Benchmark for C12H30I4N2 (C2/m)

Volume: calculated: DFT (PBEsol) 11.81 Å³/atom; r2SCAN meta-GGA 12.1 Å³/atom; SevenNet-0+D3(BJ) (machine-learned potential) 11.07 Å³/atom; r²SCAN+rVV10 11.13 Å³/atom; r²SCAN+D3(BJ)-ATM 11.43 Å³/atom | lab: 11.72 Å³/atom (295 K, diffraction)
Highest zone-center phonon (calculated without LO-TO splitting): calculated: r2SCAN meta-GGA 3177 cm⁻¹; DFT (PBEsol) 3081 cm⁻¹; r²SCAN+D3(BJ)-ATM 3172 cm⁻¹ | lab: 3011 cm⁻¹ (ATR infrared)